compound; space group; method; remark; bulk modulus [GPa]; measured
Co2Ni; I41/amd; MEAM (force field); -; 207; -
RbLiTe; P4/nmm, No. 129; PET-OMat-S (machine-learned potential); -; 18; -
KMg₂Zn₂Bi₃; R3̄m, No. 166; PET-OMat-S (machine-learned potential); -; 23; -
NbCu2; P6/mmm; DFT-PBEsol; -; 185; -
SrCd₆Zn₂Ag₂; Amm2, No. 38; DFT-PBEsol; -; 63; -
IrRh₂NiAl₄; R3̄m, No. 166; MACE-MPA-0 (machine-learned potential); doubtful: the cell is unstable against strain in DFT; 201; -
Cu₂CdO₄; I4₁/a, No. 88; SG4; -; 141; -
Ta₂Re₂W₃; Cm, No. 8; PET-OMAD-S (machine-learned potential); -; 281; -
BaCoO3; Cmcm; CHGNet 0.3.0 (machine-learned potential); -; 40; -
La₂CuPd₅Al; Cm, No. 8; PET-OMat-S (machine-learned potential); -; 99; -
Ti2CrN3; C2/m; MACE-MPA-0 (machine-learned potential); -; 240; -
AgCu₅Zn₄; P4/mmm, No. 123; DFT-PBEsol; -; 137; -
ZrAu4; I4/mmm; DFT-r2SCAN; doubtful: a reported test of magnetic order or of stability may not show what is said of it; 149; -
Hf2PtSe4S2; Cm; PET-OMat-S+D3(BJ) (machine-learned potential); -; 40; -
ordered Ta₀.₅Nb₁.₅Ru; Amm2, No. 38; MACE-MPA-0 (machine-learned potential); -; 240; -
molybdenum phosphide (MoP); Pnma, No. 62; DFT-HSE06; -; 228; MoP (WC-type hexagonal, P-6m2): bulk modulus = 213 GPa (powder, 300 K, high-pressure synchrotron XRD)
Ti2TaRu3; Cmmm; DFT-PBEsol; -; 248; -
WB4; Immm; DFT-r2SCAN; -; 300; WB4 (hexagonal hP10, P63/mmc): bulk modulus = 262.5 GPa (single crystal, 295 K, single-crystal X-ray diffraction under pressure to 54 GPa)
LaMn12; I4/mmm; MACE-MPA-0 (machine-learned potential); -; 128; -
In4Sn5; C2/m; PET-MAD-S 1.6 (machine-learned potential); doubtful: it relaxed to a cell whose proportions differ from the given one's by over 8%; 45; -
Zr4Sn; Imma; DFT-PBEsol; -; 107; -
Ba2SrO3; Immm; DFT (LDA); -; 91; -
Mg₂Ag₃PdAl₄; P1, No. 1; MACE-MPA-0 (machine-learned potential); doubtful; 72; -
BaSrNH; Cm; MACE-MPA-0 (machine-learned potential); -; 42; -
Ta₅Mn₄Fe; P4/mmm, No. 123; DFT-r2SCAN; -; 246; -
NiPtTe₁₀; C2/m, No. 12; SevenNet-l3i5 (machine-learned potential); -; 15; -
In5N3P2; R3m; DFT-PBEsol; -; 94; -
Ga2Al2N3P; R3m; DFT-PBEsol; -; 142; -
InS; C2/m; BEEF-vdW; -; 20; -
Zn6Se4TeS; C222; Stillinger-Weber (force field); -; 71; -
Zr6Bi2SbO6; Fmmm; MACE-MPA-0 (machine-learned potential); -; 102; -
Mn₃Cr₃Fe₅Si₅; R3m, No. 160; MACE-MPA-0 (machine-learned potential); -; 179; -